Within DFT (PBE), monoclinic HfO8Ti2V (Cm) is found to have a calculated band gap of 0.44 eV.
Within DFT-LDA, rhombohedral C2GeSi2 (R3m) (external pressure of 3 GPa) is found to have a density of states within about 0.2 eV of the Fermi level of 0.200 states/eV per atom.
hexagonal Ga2P2Sr (P6_3/mmc) was studied in PET-OMAD-S (machine-learned potential), where its formation energy equals -0.67 eV per atom.
Within Stillinger-Weber (force field), a free-standing 2D crystal of SeTeW (remark: without LO-TO splitting) is found to have a highest zone-center phonon of 343 cm⁻¹.
monoclinic AuBr4Sc (C2/m) was studied in PBE0, where its calculated smallest direct gap equals 2.616 eV.
hexagonal AgAu4Pd (P-6m2) was studied in DFT (PBEsol), where its lattice constant a equals 4.615 Å, its lattice constant c equals 5.527 Å, its density equals 16.33 g/cm³, its mean distance to the nearest neighbour equals 2.692 Å, its shortest distance from Pd to its first shell of neighbours equals 2.664 Å and its longest distance from Pd to its first shell of neighbours equals 2.998 Å.
Within WC, BaSrNb2O6 (P4/mmm) is found to have a density of states within about 0.2 eV of the Fermi level of 0.257 states/eV per atom.
tetragonal Ca2H6Hg (I4/mmm) was studied in r2SCAN meta-GGA, where its volume equals 11.4 Å³ per atom.
Within PBE+D3, trigonal Al4S2SeTe (P3m1) is found to have a formation energy of -0.68 eV per atom.
cubic CdS (F-43m) was studied in SevenNet-0 (machine-learned potential) (remark: doubtful: it includes the strain energy of another functional's geometry), where its energy relative to the wurtzite structure equals 1.08 meV/atom.
trigonal S (P3_221) (uniaxially strained by -3% along [1-100]) was studied in PBE+D3(BJ), where its volume equals 23.1 Å³ per atom. As measured, unstrained S (Fddd) has a volume of 25.76 Å³/atom (298 K, diffraction).
Within DFT (PBEsol), tetragonal IrV ((001) biaxial strain, ε∥ = +1.5%, ε⊥ = 0) is found to have a lowest optical phonon at the zone centre (negative if imaginary) of 161.9 cm⁻¹.
Within HSE06 hybrid DFT, orthorhombic LaNaO6Ti2 (Amm2) is found to have a calculated band gap of 3.60 eV.
Within HSE06@PBE, trigonal Cs4O6SeW (P3) is found to have a calculated band gap of 3.52 eV.
trigonal BiClCuSb (P3m1) (external pressure of 2 GPa) was studied in PBE+D3(BJ) (remark: doubtful: the gap is so narrow that the bands may be inverted), where its hole mass (harmonic mean over directions) equals 0.189 m_e.
Within optB88-vdW, Pd2Se3S (P21) (+1.5% biaxial strain in the (001) plane, other dimensions held) is found to have a density of states within about 0.4 eV of the Fermi level of 0.292 states/eV per atom.